Calculated properties

Task: estimate the r²SCAN+rVV10 result for trigonal SiF (space group P-3m1).
Answer: volume 18.1 Å³/atom

Q: What does r²SCAN give for CaRh2Si2 (space group I4/mmm)?
A: The volume is 16.6 Å³/atom.

Q: What does r²SCAN give for orthorhombic copper iron oxide CuFeO2 (space group Pna21)?
A: The volume is 11.6 Å³/atom.
As measured, CuFeO2 (R-3m) has a volume of 11.41 Å³/atom (diffraction).

Task: estimate the r²SCAN+U result for orthorhombic thallium manganese zirconium fluoride TlMnZrF7 (space group Cmcm).
Answer: volume 15.2 Å³/atom
Experiment gives TlMnZrF7 (P21/m) a volume of 15.17 Å³/atom (293 K, diffraction).

Q: What does r²SCAN+U give for orthorhombic potassium titanium fluoride K2TiF5 (space group Pmmm)?
A: The volume is 17.9 Å³/atom.

Task: estimate the r²SCAN+rVV10 result for MnF4 (space group Cmce).
Answer: volume 11.1 Å³/atom

Task: estimate the PBE result for orthorhombic sodium barium vanadium sulfide NaBaVS4 (space group Ama2).
Answer: volume 27.5 Å³/atom

Q: What does PBE give for Cs4Sn9 (space group I4mm) (no spin)?
A: The volume is 47.3 Å³/atom.